tetragonal zirconia | DFT (PBE) | calculated density 5.905 g/cm3 | mean distance to the closest neighbouring atom 2.080 Å | lattice parameter a 3.623 Å | lattice parameter c 5.280 Å | mean distance d_avg of the 4 nearest atoms from the Zr site 2.080 Å; vs measured: density 6.1 g/cm³ (tetragonal, high-temperature form), a = 3.592, c = 5.179 Å (diffraction)
MoSSe in P3m1, +1% biaxial strain parallel to (0001), zero out-of-plane strain | HSE06@PBE | calculated Eg (direct) 1.050 eV
TaNb2N3 in Pmn21, (001) in-plane biaxial strain of +0.8% | r2SCAN meta-GGA | maximum first-shell Nb–neighbour separation r_max 2.248 Å | lattice strain Δd/d0 of the (001) planes -0.442 %
Sb2Se2Te in R3m | PBE+D3(BJ) (remark: without LO-TO splitting) | ω_max(Γ) 191 cm^-1
rubidium cadmium fluoride (RbCdF3) in Pm-3m, same cell size and shape as CsCdF3 | DFT (PBE) | static dielectric constant ε0 20
ordered Na0.5Li0.5Cl in P4/mmm, (001) in-plane biaxial strain of -3% | DFT (PBE) (remark: doubtful) | lowest optical phonon frequency at Γ (imaginary shown as negative) -87.96 cm^-1
nickel indium sulfide thiospinel | DFT (PBE) (remark: not the ground state) | average DOS within approximately ±0.4 eV of the Fermi level 0.603 states/eV per atom | spin polarization near the Fermi level -39.13 % | maximum site-projected spin moment 1.010 μB
Cr3Se4, 2D form, uniaxial strain of +1% parallel to the shortest primitive vector | DFT-LDA | net magnetization 1.4 μ_B/atom
HfZr5N6 in P-6m2, (11-20) in-plane biaxial strain of -1.2% | DFT (PBE) | atomic volume 12 Å^3/atom
anatase hafnium oxide | HSE06 hybrid DFT | calculated Eg (direct) 6.391 eV; vs measured: HfO2 (monoclinic, P21/c): smallest direct gap 5.61 eV (powder, 300 K, diffuse reflectance)
CdHgZn2S4 in P1, P1-ordered, unlike-pair fraction 58% | PET-OMat-S (machine-learned potential) | atomic volume 23 Å^3/atom
Au10InBi in C2, (100) in-plane biaxial strain of -1% | DFT (PBE) | atomic volume 19 Å^3/atom